DFT results

At the r2SCAN level, manganese yttrium niobium oxide (Mn₂YNbO₆) (space group Cc, monoclinic) shows an enthalpy of formation of -2.75 eV atom⁻¹. At the PET-OMAD-S (machine-learned potential) level, lithium thioantimonite (space group R3c, rhombohedral) shows an enthalpy of formation of -0.97 eV atom⁻¹. According to PBEsol, D022 titanium trialuminide has an enthalpy of formation of -0.41 eV atom⁻¹. When it is measured, the formation enthalpy is -35 kcal/mol (298 K). According to r2SCAN+rVV10, TaSn₂Se₃Te₃ (space group P3m1, trigonal) (remark: doubtful: it includes the strain energy of another functional's geometry) has an enthalpy of formation of -0.33 eV atom⁻¹. At the r2SCAN+D3(BJ) level, Bi₃Sb₃Se₄S₂ (space group P3m1, trigonal) shows an enthalpy of formation of -0.25 eV atom⁻¹. According to LDA, zirconium tin telluride (ZrSn₃Te₈) (space group R3̄m, rhombohedral) has an enthalpy of formation of -0.26 eV atom⁻¹. At the PBE+D3(BJ) level, In₄TeSeS₂ (space group P3m1, trigonal) shows an enthalpy of formation of -0.45 eV atom⁻¹. According to PBEsol, cesium rubidium tungsten oxide (CsRbW₄O₁₂) (space group F4̄3m, cubic) has an enthalpy of formation of -2.20 eV atom⁻¹. At the PBEsol level, intermetallic Ni₃Ag₂CuSn₂ (space group Pmm2, orthorhombic) shows an enthalpy of formation of -0.06 eV atom⁻¹. According to PBEsol, magnesium platinum titanium oxide (MgPtTiO₄) (space group Imma, orthorhombic) has an enthalpy of formation of -2.04 eV atom⁻¹. At the PBEsol level, barium disilicide (space group R3̄m, rhombohedral) shows an enthalpy of formation of -0.37 eV atom⁻¹. In the lab, BaSi2 (Pnma) shows a formation enthalpy of -140 kJ/mol (powder, Knudsen effusion vapour pressures). According to PET-MAD-S 1.6 (machine-learned potential), copper gallium tin nitride (CuGa₂SnN₄) (space group P6̄m2, hexagonal) has an enthalpy of formation of 0.07 eV atom⁻¹. At the LDA level, Pb₃GeSn₂ (space group Cm, monoclinic) shows an enthalpy of formation of 0.15 eV atom⁻¹. At the PBE level, yttrium scandium gallium nitride (YScGaN₃) (space group Imm2, orthorhombic) (remark: doubtful: it includes the strain energy of another functional's geometry) shows an enthalpy of formation of -1.15 eV atom⁻¹. At the MACE-MPA-0 (machine-learned potential) level, GeSnSe₄ (space group Imma, orthorhombic) shows an enthalpy of formation of -0.24 eV atom⁻¹. At the TPSS level, indium gallium aluminum nitride (InGaAl₄N₆) (space group Cm, monoclinic) (remark: doubtful: it includes the strain energy of another functional's geometry) shows an enthalpy of formation of -1.01 eV atom⁻¹. According to MACE-MPA-0 (machine-learned potential), zirconium hafnium oxide (ZrHf₂O₆) (space group C222, orthorhombic) has an enthalpy of formation of -3.35 eV atom⁻¹. At the PBEsol level, rhombohedral potassium niobate (relaxed from R3c) shows an enthalpy of formation of -2.60 eV atom⁻¹. In the lab, KNbO3 (orthorhombic perovskite, Amm2) shows a formation enthalpy of -2.769 eV/atom (powder, 298 K, oxide melt solution calorimetry with thermochemical cycle). At the r2SCAN level, Mn2P (space group P-62m) (spins ferromagnetic) (remark: doubtful: it includes the strain energy of another functional's geometry) shows an enthalpy of formation of -0.53 eV atom⁻¹. At the LDA level, tin tungsten oxide (SnWO₅) (space group Cm, monoclinic) (remark: doubtful: it includes the strain energy of another functional's geometry) shows an enthalpy of formation of -2.16 eV atom⁻¹. According to LDA, CsSnClBr2 (space group P4/mmm) has an enthalpy of formation of -1.62 eV atom⁻¹. At the r2SCAN+rVV10 level, Cd2Bi2Se5 (space group P-3m1) (remark: doubtful: it includes the strain energy of another functional's geometry) shows an enthalpy of formation of -0.54 eV atom⁻¹. According to PBE, strontium titanium niobium oxide (Sr₂TiNbO₆) (space group P4/mmm, tetragonal) has an enthalpy of formation of -3.01 eV atom⁻¹. According to PBEsol, InAl2As2Bi (space group P3m1) has an enthalpy of formation of -0.13 eV atom⁻¹. At the PBEsol level, HgPbSSe (space group Pmm2, orthorhombic) shows an enthalpy of formation of -0.26 eV atom⁻¹. According to PET-OMat-S (machine-learned potential), TaGeC₂ (space group P3m1, trigonal) has an enthalpy of formation of 0.23 eV atom⁻¹. At the r2SCAN+rVV10 level, barium neodymium vanadium oxide (BaNdV₂O₅) (space group P4/mmm, tetragonal) (remark: doubtful: it includes the strain energy of another functional's geometry) shows an enthalpy of formation of -3.03 eV atom⁻¹. According to PBEsol, gold copper iodide (AuCuI₂) (space group R3m, rhombohedral) has an enthalpy of formation of -0.14 eV atom⁻¹. At the PBEsol level, SrLaInO4 (space group I4mm) shows an enthalpy of formation of -2.59 eV atom⁻¹. At the PBEsol level, NiZr (space group Pm-3m) shows an enthalpy of formation of -0.35 eV atom⁻¹. Experimentally, NiZr (Cmcm) has a formation enthalpy of -101 kJ/mol (298 K, direct synthesis calorimetry). At the PBE level, PbGeAs₂ (space group R3m, rhombohedral) (remark: doubtful: it includes the strain energy of another functional's geometry) shows an enthalpy of formation of 0.09 eV atom⁻¹. At the r2SCAN level, ZrHfYLiO₆ (space group I4̄, tetragonal) (remark: doubtful: it includes the strain energy of another functional's geometry) shows an enthalpy of formation of -3.46 eV atom⁻¹.